NpGa3 (Pm-3m) by HSE06 -> magnetic moment 0.0 μB/atom
Nb2S8TiV (P-3m1) by r2SCAN+D3(BJ) -> magnetic moment 0.1 μB/atom
Cu4MnZn5 (P4/mmm) by PBEsol+SOC -> magnetic moment 0.3 μB/atom
Co2InMnN (P4/mmm), uniaxially strained by +1.6% along [001], zero transverse strain by PBEsol -> magnetic moment 0.8 μB/atom
Ba2MnS6U (Fm-3m), uniaxial strain ∥ [110]: +0.5% by LDA+U -> magnetic moment 0.5 μB/atom
CrRbS2 (C2/c), lattice fixed to that of RbCrSe2 by r²SCAN -> magnetic moment 0.0 μB/atom
Co6TaW (Pmm2), (001) biaxial strain, ε = +2% by HSE06 (remark: doubtful: the cells may be in different spin or electronic states, so their differences needn't come from the stated change) -> magnetic moment 1.1 μB/atom
ZrCo5Al2 (R-3m), on the lattice of VCo5Al2 by r²SCAN (remark: doubtful) -> magnetic moment 0.8 μB/atom
TiIrO3 (R-3m) by PBEsol -> magnetic moment 0.2 μB/atom
NpSbTe (P4/nmm) by PBEsol -> magnetic moment 1.2 μB/atom
F2FeSn2Te2 (P-4m2) by r²SCAN -> magnetic moment 0.0 μB/atom
LiLa2RuO6 (P21/c), +2.4% biaxial strain in the (001) plane by r²SCAN -> magnetic moment 0.3 μB/atom
CoGaRuV (P4mm) by r²SCAN -> magnetic moment 0.3 μB/atom [measured: CoGaRuV (alloy, Pm-3m): saturation moment per atom = 0.21 μB (5 K, VSM magnetisation isotherm up to 40 kOe)]
Ir2Pt3Ni2 (R3m) by PBEsol -> magnetic moment 0.1 μB/atom
Ag3Co2Ir3 (Amm2) by r²SCAN -> magnetic moment 0.8 μB/atom
CoMg2Sc2 (I4/mmm), 8 GPa by PBEsol (remark: doubtful: the k-mesh, or the interpolation on it, may be too coarse) -> magnetic moment 0.1 μB/atom
As2Ba2Ni (I4/mmm) by PBEsol+SOC -> magnetic moment 0.2 μB/atom
C2F6Fe6Si (P-31m), lattice fixed to that of Ti6SiC2F6 by HSE06 -> magnetic moment 1.3 μB/atom
Fe5Hf4Nb (P4/mmm), AFM stacking of FM (100) layers by PBEsol -> magnetic moment 0.0 μB/atom
Ag2F6U (P-62m) by PBEsol+SOC -> magnetic moment 0.2 μB/atom
MnWCo3 (Cc), on the lattice of TaWCo3 by r²SCAN -> magnetic moment 1.4 μB/atom
Co2Ga3Mn (P4/mmm), 12 GPa by WC -> magnetic moment 0.4 μB/atom
Ni5Pd (P4/mmm), spins ferromagnetic by r2SCAN+rVV10 -> magnetic moment 0.7 μB/atom
MnRhTe (F-43m) by SOGGA -> magnetic moment 1.3 μB/atom
Mn3N (P6322), (10-10) biaxial strain, ε = -0.8% by r²SCAN -> magnetic moment 2.3 μB/atom
C2Mn4PSe (P-6m2) by r²SCAN -> magnetic moment 1.3 μB/atom
FePd8 (I4/mmm) by SOGGA -> magnetic moment 0.6 μB/atom
Ca2IrAlO6 (C2/m) by r²SCAN -> magnetic moment 0.2 μB/atom
Se4TaV (P2/c) by r²SCAN -> magnetic moment 0.3 μB/atom
F4ORe (C2/c) by rVV10 -> magnetic moment 0.2 μB/atom
RuNiSi (P4/nmm) by PBEsol -> magnetic moment 0.2 μB/atom
LuVNO (P4/mmm), +1.5% biaxial strain in the (001) plane by HSE06 -> magnetic moment 0.0 μB/atom